First-principles data

| compound | space group | case | method | remark | result | experiment |
|---|---|---|---|---|---|---|
| CoSiV | Pnma | (100) surface plane, slab thickness = 5.9 Å | WC | doubtful | density of states within about 0.2 eV of the Fermi level 0.782 states/eV per atom | - |
| InB2N3 | Cmc21 | - | PBEsol | - | volume 8.1 Å³/atom | - |
| α-magnesium bismuthide | P-3m1 | - | HSE06 | doubtful: the step to a band edge, which was taken from another method's bands, may not hold here | calculated band gap 0.00 eV | Mg3Bi2 (amorphous): optical gap 0.15 eV (film, possibly lowered by composition fluctuations, optical measurements) |
| tungsten diselenide | P63/mmc | Ga_{W}, doped at 1 in 8, biaxially strained by -4.5% in the (0001) plane | PBE+D3(BJ) | - | lattice constant a 3.133 Å; lattice constant c 13.40 Å; mean distance from the doped site to its 6 nearest neighbours 2.626 Å; change in volume per atom 2.897 % | - |
| TiIrO4 | Cmmm | N substituting for O (next to 2 Ir and 1 Ti), 3.12% N | r2SCAN | - | lattice constant a 6.429 Å; lattice constant b 6.476 Å; lattice constant c 3.061 Å; mean distance from the doped site to its 3 nearest neighbours 1.959 Å; change in volume per atom 0.216 % | - |
| tantalum hemicarbide | - | (11-20)-oriented slab, thickness ≈ 8 Å, Zr substituted for the outermost Ta | r2SCAN | - | density of states within about 0.2 eV of the Fermi level 0.818 states/eV per atom | - |
| CuIn2 | C2/m | (010) surface plane, slab thickness = 5.2 Å | RPBE | - | calculated band gap 0.00 eV | - |
| cubic rubidium magnesium fluoride | - | V_{Mg} (q = 0), 35-site supercell | PBE | - | mean outward shift of the defect site's first shell of neighbours 0.257 Å; largest shift of a host atom 0.258 Å | - |
| alpha-mercuric iodide | P42/nmc | ultrathin sheet, 2L | LDA | - | hole mass (harmonic mean over directions) 0.932 m_e | - |
| PbFCl-type ClFSr | - | - | PBE | - | volume 20.5 Å³/atom | volume 19.74 Å³/atom (diffraction) |
| silicon | - | (111) surface plane, hydrogen-terminated film, 15.7 Å thick | HSEsol | - | ionization potential 5.14 eV | - |
| Be2GaTi3 | P-3m1 | (10-10) surface plane, slab thickness = 3.7 Å | PBEsol | - | work function 3.68 eV | - |